{"formula": "monoclinic Au₂Ag₃Pd₃In₂", "sg": "No. 6", "xc": "LAK", "DOS within ~0.4 eV of E_F [states/eV per atom]": 0.281}
{"formula": "hexagonal LiMg₇", "sg": "No. 187", "case": "Zn at the Mg position (site 3 of 3), +0.5% biaxial strain in the (0001) plane, 1/21 doping", "xc": "DFT (LDA)", "DOS within ~0.4 eV of E_F [states/eV per atom]": 0.384}
{"formula": "tetragonal SrAl₄", "sg": "No. 139", "case": "neutral missing Al atom (5-fold site), calculated in a cell of 45 atoms", "xc": "DFT-PBEsol", "DOS within ~0.4 eV of E_F [states/eV per atom]": 0.322}
{"formula": "NaTl-type LiCd", "case": "Hg at the Cd position, 12.5% Hg substitution", "xc": "PW91", "DOS within ~0.4 eV of E_F [states/eV per atom]": 0.313}
{"formula": "L10 AgAu", "sg": "No. 123", "expt.": "Au0.5Ag0.5 (alloy, Fm-3m): plasma energy = 9.02 eV (film, Drude term of a Drude plus two-critical-point model)", "xc": "PBE+D3(BJ)", "DOS within ~0.4 eV of E_F [states/eV per atom]": 0.264, "Drude ħω_p (rms average over x, y and z) [eV]": 8.450, "in-plane Drude plasma frequency [eV]": 8.505, "bare c-axis plasma frequency ω_p,c [eV]": 8.339, "direction-averaged resistivity scaling figure of merit (ρ_0λ) [10⁻¹⁶ Ω m²]": 9.259, "in-plane ρλ product [10⁻¹⁶ Ω m²]": 8.954}
{"formula": "trigonal TaWS₂Se₂", "sg": "No. 156", "case": "Sb at the Se position (next to 3 W), substitution level 1/8", "xc": "DFT (LDA)", "DOS within ~0.4 eV of E_F [states/eV per atom]": 0.582}
{"formula": "tetragonal Ba₂LaCu₃O₆", "sg": "No. 123", "case": "K at the Ba position, substitution level 1/4", "xc": "vdW-DF2", "remark": "doubtful", "DOS within ~0.4 eV of E_F [states/eV per atom]": 0.409}
{"formula": "ZrTa2C3", "sg": "P-3m1", "case": "neutral Ta vacancy, 24-atom cell", "xc": "DFT-r2SCAN", "DOS within ~0.4 eV of E_F [states/eV per atom]": 0.222}
{"formula": "cubic Co₃NiFe₈", "sg": "No. 221", "case": "In at the Fe position, substitution level 1/16", "xc": "AM05", "DOS within ~0.4 eV of E_F [states/eV per atom]": 0.888, "spin polarisation near the Fermi level [%]": -50.07, "M_tot per cell [μ_B]": 50.29, "largest atomic spin magnetic moment [μ_B]": 2.687}
{"formula": "SrAg4Sb2", "sg": "R-3m", "xc": "PBEsol+D3(BJ)", "DOS within ~0.4 eV of E_F [states/eV per atom]": 0.173}
{"formula": "hexagonal ordered W₀.₅Mo₀.₅N", "sg": "No. 194", "case": "neutral missing N atom, calculated in a cell of 32 atoms", "xc": "DFT-PBEsol", "DOS within ~0.4 eV of E_F [states/eV per atom]": 0.398}
{"formula": "monoclinic SnSi₂", "sg": "No. 12", "case": "As at the Sn position (next to 1 Si and 3 Sn), 12.5% As substitution", "xc": "DFT-PBEsol", "DOS within ~0.4 eV of E_F [states/eV per atom]": 0.210}